Computed values

Within DFT-HSE06, Te substituting for Al in Al2O3 [Pbcn] (12.5% Te) is found to have a lattice constant a of 7.156 Å, a lattice constant b of 4.988 Å, a lattice constant c of 5.069 Å, a mean distance from the doped site to its 6 nearest neighbours of 2.307 Å and a change in volume per atom of 9.264 %. Within DFT-r2SCAN, a substitutional Cl impurity at the Se site in B4 magnesium selenide (1/18 substitution) is found to have a lattice constant a of 4.222 Å, a lattice constant c of 6.841 Å, a mean distance from the doped site to its 4 nearest neighbours of 2.646 Å and a change in volume per atom of 0.822 %. Experimentally, bulk As2In3P (alloy, F-43m) has a band gap of 0.7 eV (0 K, transmission edge and photoluminescence). Within DFT-HSE06, the As2In3P (100) surface [#119] (thickness t = 8.5 Å) is found to have a calculated smallest direct gap of 1.615 eV. A substitutional Si impurity at the As site in zincblende indium arsenide (1/16 substitution) was studied in DFT-r2SCAN (remark: doubtful), where its net spin moment of the cell equals 0.203 μB and its largest spin moment on one atom equals 0.014 μB. In the lab, Te4Ti5 (I4/m) shows a volume of 21.65 Å³/atom (diffraction). Within MACE-MPA-0 (machine-learned potential), Te4Ti5 [#87] is found to have a volume of 22 Å³ per atom. the CaPZn (110) surface [#12] (thickness t = 3.7 Å) was studied in AM05 (remark: doubtful: it includes the strain energy of another functional's geometry), where its surface energy equals 1.1 J/m². Within DFT-r2SCAN, a neutral Ti monovacancy (8-fold site) in Co2IrTi3 [#123] (24-atom supercell) (remark: doubtful) is found to have a largest spin moment on one atom of 1.299 μB. Al7Ti3 [#12] was studied in DFT (LDA), where its density of states within about 0.2 eV of the Fermi level equals 0.476 states/eV per atom. Within DFT-PBEsol, a neutral S monovacancy (site 2 of 4) in MgS2Se2Zn3 [#156] (64-atom supercell, elemental reference states) is found to have a formation energy of 3.7 eV. Ti2CoIrRh2 [P2/c] was studied in MACE-MPA-0 (machine-learned potential), where its volume equals 14 Å³ per atom. Within DFT-PBEsol, CsHgKTe [#93] is found to have a calculated band gap of 1.8 eV. Within DFT-HSE06, the BaSiSnSrZn2 (11-20) surface [#156] (thickness t = 4.4 Å) is found to have a calculated band gap of 0.9 eV.